{"formula": "HfZrTaSi6", "sg": "P2, monoclinic", "case": "neutral Hf_Ta defect, pure-element reservoirs, 36-atom supercell", "xc": "r2SCAN+SOC", "remark": "doubtful: it includes the strain energy of another functional's geometry", "E_form [eV]": 0.03}
{"formula": "Zr6V5BiC2", "sg": "R3m, rhombohedral", "case": "middle dopant pair", "xc": "r2SCAN+rVV10+SOC", "remark": "doubtful: the cells may differ in a second way, such as a distortion that only some of them made, so their differences needn't come from the stated change", "density of states N(E) averaged over approximately E_F ± 0.4 eV [states/eV per atom]": 1.022}
{"formula": "Pt2Sn", "sg": "I4/mmm", "case": "(100) surface, 5.9 Å film", "xc": "hybrid DFT (HSE06)", "calculated bandgap [eV]": 0.00}
{"formula": "B-gadolinium oxide", "case": "Eu_Gd defect (site 2 of 3), sublattice concentration 1/12", "xc": "hybrid DFT (HSE06)", "remark": "doubtful", "calculated width of the largest electronic gap close to E_F [eV]": 3.359, "experiment": "Gd2O3 (C2/m): optical gap = 5.1 eV (roughly, at an unstated temperature, by electron energy-loss spectroscopy, on a thinned polycrystal)"}